Computed values

r2SCAN run on Ni2CuC2 in P-3m1 finished: formation energy = 0.11 eV atom⁻¹
r2SCAN+rVV10 run on monoclinic Al2SnO5 in P2_1/c, No. 14 finished: V/N = 9.7 Å^3/atom
r2SCAN run on orthorhombic KBaNbMoO6 in Fddd, No. 70 finished: rigidity modulus = 112 GPa, Young's modulus E = 279 GPa
r2SCAN run on monoclinic RbPO3 in P2_1/c, No. 14 finished: formation energy = -2.45 eV atom⁻¹ [measured: formation enthalpy -1237 kJ/mol (298.15 K, National Bureau of Standards evaluation of decomposition pressures)]
r2SCAN run on Cs3Bi2Cu3S6 in P2/c finished: net magnetic moment μ = 0.00 μB/atom
r2SCAN+U run on tetragonal CuFe2O4 in I41/amd finished: maximum local magnetic moment = 3.97 Bohr magnetons, abs(P(EF)) = 100 %
r2SCAN+U run on orthorhombic TiRu2O6 in Pnnm, No. 58 finished: computed smallest direct gap = 0.28 eV
r2SCAN+rVV10 run on Pb4S3F2 in R-3m finished: formation energy = -1.18 eV atom⁻¹
a test of r2SCAN's magnetic order (no splitting calculated) run on orthorhombic Ba2IrO5 in Pnma, No. 62 (remark: not an altermagnet) finished: mean AM spin splitting at the HSE06 level = 0.000 eV
r2SCAN+rVV10 run on tetragonal CdIn2GeAs4 in I-42m, No. 121 finished: bulk modulus B0 = 62 GPa
r2SCAN+rVV10 run on rhombohedral Mg5P3 in R-3m, No. 166 finished: net magnetic moment μ = 0.00 μB/atom
r2SCAN+U run on orthorhombic V2O2(AsO4) in P2_12_12_1, No. 19 finished: V/N = 11.1 Å^3/atom
r2SCAN run on orthorhombic Lu3Mn2Si3 in Cmcm, No. 63 finished: formation energy = -0.72 eV atom⁻¹
PBEsol run on orthorhombic FeNi2Ge3 (031) surface in Pnma, No. 62 finished: surface energy σ = 1.60 J m⁻²
r2SCAN run on orthorhombic ZrTi2Ni3As in Pmm2, No. 25 finished: V/N = 14.1 Å^3/atom
r2SCAN+U run on NiFe2TaO6 in P1 finished: bulk modulus B0 = 187 GPa